Computed values

Ti3Mo4 (I4/mmm), (001) plane strained biaxially by +1.6%
functional: vdW-DF
calculated VBM–CBM gap: 0.00 eV

Ca3Mg2Cu2P4 (P-3m1)
functional: PBE0
calculated VBM–CBM gap: 1.64 eV

NaLuTe2 (P6_3/mmc)
functional: HISS
calculated VBM–CBM gap: 2.17 eV

Sc2OS2 (P4/nmm), (001) plane strained biaxially by +3.6%
functional: DFT-HSE06
calculated VBM–CBM gap: 0.91 eV

W3ZrS8 (P-6m2), in the unit cell of W3VS8
functional: LDA (VWN)
calculated VBM–CBM gap: 0.00 eV

ZrMoSi (P-62m)
functional: DFT-HSE06
calculated VBM–CBM gap: 0.00 eV

TiZr15 (Pm-3m)
functional: DFT-HSE06
calculated VBM–CBM gap: 0.00 eV

In5AlGa2PAs7 (Pm)
functional: DFT-PBEsol
calculated VBM–CBM gap: 0.00 eV

Na2ThAs2 (P-3m1)
functional: r²SCAN+SOC
calculated VBM–CBM gap: 1.54 eV

In3PBi2 (P4/mmm)
functional: DFT-HSE06
calculated VBM–CBM gap: 0.00 eV

C10H8 (P21/c)
functional: DD-RSH-CAM
calculated VBM–CBM gap: 5.43 eV
experimental value: optical gap = 3.9 eV (lowest singlet exciton)

Fe6Co2PdNi (P4mm)
functional: PBEsol+DMFT
calculated VBM–CBM gap: 0.00 eV

In2Ga3Al2As7 (R3m)
functional: DFT-HSE06
calculated VBM–CBM gap: 0.97 eV

AuCu3-type YSn3 (Pm-3m)
functional: AM05
calculated VBM–CBM gap: 0.00 eV

C7H5NO5 (P-1), (100) plane strained biaxially by +1.6%
functional: rVV10
calculated VBM–CBM gap: 2.30 eV

Na2La2BiCl5 (I4/mmm)
functional: PBEsol+D3(BJ)
calculated VBM–CBM gap: 0.00 eV

InGa2Se4 (P-42m), (100) plane strained biaxially by +1.2%
functional: DFT-HSE06
calculated VBM–CBM gap: 0.00 eV

TaNbC2 (P-3m1), external pressure of 4 GPa
functional: DFT (LDA)
calculated VBM–CBM gap: 0.00 eV

BaSrCu3O5 (C2/m), C2/m-ordered, unlike-pair fraction 100%
functional: DFT-PBEsol
calculated VBM–CBM gap: 0.00 eV

Mn2Hg3Se2Te3 (C2/m)
functional: DFT-r2SCAN
calculated VBM–CBM gap: 0.00 eV

β-MoSi2 (P6_222), (10-10) plane strained biaxially by -0.8%
functional: M06-SX
calculated VBM–CBM gap: 0.73 eV

RbLiCuAs (P2_1/m), (001) plane strained biaxially by +1%
functional: GW (G₀W₀@HSE06)
calculated VBM–CBM gap: 1.31 eV

YCu2Sn2 (P4/nmm), +1% biaxial strain in the (001) plane
functional: rMS-RPBEl
calculated VBM–CBM gap: 0.00 eV

CsBe4As3 (P4/mmm), uniaxial strain ε = +3% along [001]
functional: B3PW91
calculated VBM–CBM gap: 1.50 eV

Pd3Se2 (Cmcm)
functional: vdW-DF3-opt2
calculated VBM–CBM gap: 0.00 eV

La4Ni6Au2SiGe7 (I-42m), under biaxial strain of +2% in the (001) plane, other dimensions fixed
functional: DFT-HSE06
calculated VBM–CBM gap: 0.00 eV

AcCd2BiO6 (R3), R3-ordered, unlike-pair fraction 50%
functional: mTASK
calculated VBM–CBM gap: 1.59 eV

MnTe (F-43m), (111) plane strained biaxially by +1.5%
functional: WC
calculated VBM–CBM gap: 0.00 eV
experimental value: MnTe (zincblende, F-43m): band gap = 3.2 eV (film, s-p bandgap, MBE epilayer, optical reflectance)

Hf2TaB6 (P6/mmm)
functional: HSEsol
calculated VBM–CBM gap: 0.00 eV

Mo4AlGeC2 (P-6m2), (10-10) plane strained biaxially by -1.2%
functional: HSEsol
calculated VBM–CBM gap: 0.00 eV

Mg2AuInS4 (I-42m), (001) plane strained biaxially by +3%
functional: PBE0-1/3
calculated VBM–CBM gap: 3.45 eV

Cs2CaSnO4 (P-1), ordered, space group P-1
functional: vdW-DF
calculated VBM–CBM gap: 2.51 eV